DFT results

With r²SCAN+rVV10, we obtain for SiCCl2F6 (P21) a volume of 16.7 Å^3/atom.
With r²SCAN, we obtain for YbHfRe4 (P-3m1) a volume of 17.6 Å^3/atom.
With r²SCAN, we obtain for FeLiKSe2 (I-4m2) a volume of 23.2 Å^3/atom.
With r²SCAN, we obtain for NaZn2InSn (P4/nmm) a volume of 22.9 Å^3/atom.
Calculations on WCoN2 (P63mc) with r²SCAN yield a volume of 10.3 Å^3/atom.
Calculations on Fe2AlSi2 (Pcca) with r²SCAN yield a volume of 12.2 Å^3/atom.
Calculations on lithium hexafluoroaurate (LiAuF6) (P21/c) with r²SCAN yield a volume of 12.6 Å^3/atom.
With r²SCAN+U+rVV10, we obtain for CrOBr (Pmmn) a volume of 17.4 Å^3/atom. When CrOBr (Pmmn) is measured, the volume is 17.40 Å³/atom (diffraction).